Zr$_{6}$Co$_{2}$N [C2/m]
functional: DFT (r2SCAN)
remark: the magnetic order is undecided
largest atomic moment: 0.95 μB
magnetisation: 0.11 T
size of the spin polarisation at Fermi level: 0.00 %
lead of parallel spins over the best other order: 1 meV per magnetic atom

La$_{2}$Mn$_{2}$Si$_{2}$C [C2/m]
functional: DFT (r2SCAN)
largest atomic moment: 2.44 μB
magnetisation: 0.00 T
size of the spin polarisation at Fermi level: 0.00 %
lead of parallel spins over the best other order: -143 meV per magnetic atom

Cu24NiSn4W3S32 [I-42m]
functional: DFT (r2SCAN)
largest atomic moment: 0.69 μB
magnetisation: 0.00 T
size of the spin polarisation at Fermi level: 57 %
lead of parallel spins over the best other order: 6 meV per magnetic atom

CuMn$_{2}$O$_{5}$ [C2/c]
functional: r²SCAN+U
largest atomic moment: 2.57 μB
magnetisation: 0.75 T
lead of parallel spins over the best other order: -52 meV per magnetic atom

Y$_{5}$V$_{2}$O$_{12}$ [P$\bar{1}$]
functional: r²SCAN+U
largest atomic moment: 0.40 μB
magnetisation: 0.00 T
lead of parallel spins over the best other order: -4 meV per magnetic atom

TiNiSi-type MnCoGe
functional: DFT (r2SCAN)
largest atomic moment: 3.54 μB
magnetisation: 1.20 T
size of the spin polarisation at Fermi level: 85 %
lead of parallel spins over the best other order: 52 meV per magnetic atom
experimental value: ordered moment = 3.54 μB (for Mn, 1.2 K, neutron powder diffraction), saturation moment per atom = 1.287 μB (orthorhombic TiNiSi-type, literature measurement)

TaV$_{2}$Te$_{6}$ [C2/m]
functional: r²SCAN+rVV10
largest atomic moment: 1.74 μB
magnetisation: 0.00 T
size of the spin polarisation at Fermi level: 0.00 %
lead of parallel spins over the best other order: -4 meV per magnetic atom

Al$_{35}$WN$_{36}$ [Cm]
functional: DFT (r2SCAN)
largest atomic moment: 0.98 μB
magnetisation: 0.00 T
lead of parallel spins over the best other order: -1 meV per magnetic atom